First-principles data

orthorhombic CsNd₂Ag₃Te₅ (space group Cmcm, No. 63), (010) facet / r²SCAN+rVV10 (remark: about 0.4 eV more on a face of like energy; 4f levels left out) / semi-local DFT electron affinity (EA) 3.00 eV / semilocal ionisation potential IP = E_vac − EV 4.18 eV
monoclinic Sc₂PdGe (space group P2₁/m, No. 11) / r²SCAN / calculated Eg 0.0 eV
Ag2Au5 (space group C2/c), (31-2) surface / r²SCAN / work function φ 4.9 eV
smithsonite (zinc carbonate) / a hybrid's calculation of manganese's light (HSE06 ΔSCF on r²SCAN+U's structure, scaled to measurement) / Mn²⁺ emission energy 1.896 eV
triclinic Mg₄Mn₅Te₃O₁₈ (space group P1̄, No. 2) / HSE / E_form -1.9 eV per atom
Ba6SnO2 (space group C2/m) / r²SCAN+rVV10 / D_calc 4.39 g/cm3 / E_hull (compound itself excluded from the hull) 110 meV atom⁻¹ / cohesive energy Ec 3.95 eV per atom / DOS(EF) 0.38 per eV per atom
AgSn2Se3 (space group C2/m) / r²SCAN+rVV10 / E_form -0.4 eV per atom
PbS (space group Cmcm) / HSE06+D3 / calculated smallest direct band-gap energy Eg,dir 1.61 eV / calculated Eg^SOC 1.21 eV / D_calc 8.08 g/cm3 / E_hull (compound itself excluded from the hull) 15 meV atom⁻¹; vs experiment: PbS (cubic, Fm-3m): density = 7.5 g/cm³; PbS (phase not stated): band gap = 0.41 eV (direct, bulk); PbS (rocksalt, Fm-3m): smallest direct gap = 0.41 eV (300 K, direct)